First-principles data

PET-MAD-S 1.6 (machine-learned potential) gives monoclinic AcLaLi₄K₂As₄ in C2/m, No. 12 a shear modulus (VRH average) of 27.25 GPa, an E$_{Hill}$ of 63.66 GPa, a highest Γ-point phonon frequency of the simulation cell of 392.0 1/cm, a mixing enthalpy with respect to P$\bar{3}$m1 KLi$_{2}$AcAs$_{2}$ and P$\bar{3}$m1 KLi$_{2}$LaAs$_{2}$ of 3.665 meV atom⁻¹, a polycrystalline Poisson's ratio ν (Hill average) of 0.168 and a speed of sound (longitudinal, polycrystalline) of 4.015 km/s.
PBE0-1/3 predicts that GaAlPBi in P-4m2 has a computed lowest direct band-gap energy E$_{dir}$ of 1.397 eV.
r2SCAN meta-GGA gives Ba$_{2}$LaSbO$_{6}$ in No. 12 a mean distance between the antimony site and the 6 closest atoms of 1.999 angstrom.
DFT (PBEsol) predicts that WAs$_{2}$ in No. 12 (remark: without LO-TO splitting) has a highest phonon wavenumber at q = 0 (without LO–TO splitting) of 296 1/cm.
r2SCAN meta-GGA predicts that wurtzite ZnS in P63mc (-0.8% uniaxial strain along [11-20]) has a mean transverse strain ε$_{trans}$ of 0.224 %.
DFT (PBEsol) predicts that In$_{3}$NPAs in No. 156 has an electronic DOS in a window of about ±0.2 eV centered on the Fermi energy of 0.122 states/eV per atom, a shear modulus (VRH average) of 27.49 GPa, an E$_{Hill}$ of 73.14 GPa, an elastic stiffness constant C$_{11}$ of 109.0 GPa, an elastic stiffness constant C$_{12}$ of 51.38 GPa and an elastic stiffness constant C$_{13}$ of 47.03 GPa.
r2SCAN meta-GGA predicts that Mg4HgO5 in C2/m (remark: without LO-TO splitting) has a highest phonon wavenumber at q = 0 (without LO–TO splitting) of 587 1/cm.
PET-OMAD-S (machine-learned potential) gives Al2CO in P-4m2 (+2% biaxial strain in the (001) plane, other dimensions held) a ΔE vs. the undeformed cell of 10.50 meV atom⁻¹ and an average in-plane stress (tensile positive) of 7.278 GPa.
optB88-vdW gives Ag$_{2}$Al$_{2}$SeS$_{3}$ in No. 5 a volume per atom of 22.5 A^3/atom.
HSE06 hybrid DFT gives Sr2CN2ClBr in Cm a formation energy per atom of -1.61 eV per atom.
r2SCAN meta-GGA predicts that ordered Ga$_{0.5}$Al$_{0.5}$P in No. 12 has a volume per atom of 20.7 A^3/atom.
r2SCAN meta-GGA gives Rb$_{2}$Li$_{2}$ZnCdSe$_{4}$ in No. 21 a harmonic average of the effective mass of holes over crystal directions of 0.803 m₀.
HSE06 hybrid DFT gives ScNbO$_{4}$ in No. 88 (on the lattice of YNbO4) a computed lowest direct band-gap energy E$_{dir}$ of 5.068 eV. Experimentally, unstrained ScNbO4 (monoclinic wolframite-type, P2/c) has a band gap of 4.8 eV (powder, UV-vis diffuse reflectance).
r2SCAN+D4 gives KH$_{2}$N in No. 11 a volume per atom of 12.9 A^3/atom. As measured, it has a volume of 13.86 Å³/atom (diffraction).
PET-OMat-S (machine-learned potential) gives VB2 in R-3m (remark: without LO-TO splitting) a highest phonon wavenumber at q = 0 (without LO–TO splitting) of 1002 1/cm.
DFT (PBEsol) predicts that InAl3P3Bi in P3m1 (at 3 GPa) has a minimum optical phonon frequency ω$_{min}$ at the Γ point (imaginary modes negative) of 30.81 1/cm.
SevenNet-0 (machine-learned potential) gives ScSe in No. 186 (remark: doubtful: it relaxed to a cell whose proportions differ from the given one's by over 8%) a formation energy per atom of -1.24 eV per atom.
r2SCAN meta-GGA gives cubic CaSiO$_{3}$ perovskite a computed lowest direct band-gap energy E$_{dir}$ of 5.965 eV.
Stillinger-Weber (force field) predicts that Hg$_{6}$STe$_{5}$ in No. 21 has a shear modulus (VRH average) of 15.39 GPa, an E$_{Hill}$ of 41.51 GPa, a polycrystalline Poisson's ratio ν (Hill average) of 0.348, a speed of sound (longitudinal, polycrystalline) of 2.861 km/s, a transverse elastic wave velocity in the polycrystal of 1.381 km/s and a Debye temperature from elastic constants of 145.4 K.
HSEsol predicts that BaCaZn$_{2}$Si$_{2}$ in No. 164 has a minimum optical phonon frequency ω$_{min}$ at the Γ point (imaginary modes negative) of 87.07 1/cm.
WC gives NiAs-type BaO in P63/mmc a computed band-gap energy of 2.45 eV. As measured, BaO (rocksalt, Fm-3m) has a band gap of 4.0 eV.
DFT (PBEsol) predicts that CaTiIrIn in No. 216 has an effective mass of electrons of 1.17 m₀.
HSE06 hybrid DFT gives PtPd$_{3}$Mn$_{4}$ in No. 139 a computed band-gap energy of 0.00 eV.
r2SCAN+D3(BJ)-ATM predicts that Hg$_{2}$SnSiAs$_{4}$ in No. 82 has a formation energy per atom of -0.04 eV per atom.
rVV10 predicts that ScTi$_{3}$N$_{4}$ in No. 65 has a volume per atom of 10.2 A^3/atom.
MACE-MPA-0 (machine-learned potential) gives In$_{2}$GaN$_{2}$As in No. 156 (+4.5% shear strain between [1-100] and [11-20]) a minimum optical phonon frequency ω$_{min}$ at the Γ point (imaginary modes negative) of 55.83 1/cm.
HSE06+D3(BJ) gives WPtMo$_{2}$S$_{8}$ in No. 187 a volume per atom of 17.0 A^3/atom.
DFT (PBEsol) gives MgCdAg$_{2}$Sc$_{2}$Te$_{6}$ in No. 1 (remark: doubtful) a mean high-frequency relative permittivity of 8.284 and an isotropically averaged refractive index n(λ → ∞) of 2.878.
GLLB-SC gives orthorhombic CdZn₃SeTeS₂ in Pmm2, No. 25 an effective mass of electrons of 0.14 m₀.
TM gives NbNi$_{3}$Si$_{4}$ in No. 146 an electronic DOS in a window of about ±0.2 eV centered on the Fermi energy of 0.497 states/eV per atom.
BEEF-vdW predicts that WFeCoSi in F-43m has a minimum optical phonon frequency ω$_{min}$ at the Γ point (imaginary modes negative) of 194.0 1/cm.
HSE06 hybrid DFT gives Ta$_{4}$FeCo in No. 97 a minimum optical phonon frequency ω$_{min}$ at the Γ point (imaginary modes negative) of -139.8 1/cm.